First-principles data

GGA-PBEsol predicts that Cd2Be4S5Se (R3m) has a theoretical smallest direct gap of 1.817 eV. r²SCAN gives SrGeSeO6 (P312, trigonal) a theoretical smallest direct gap of 3.677 eV. optB86b-vdW gives BF2 (P2_1/c, monoclinic) (under 4 GPa pressure) a theoretical smallest direct gap of 4.832 eV. r2SCAN+D3(BJ) predicts that InTe (Fmm2, orthorhombic) has a theoretical smallest direct gap of 0.829 eV. Measurements on InTe (I4/mcm) find a band gap of 0.22 eV (polycrystal, optical absorption).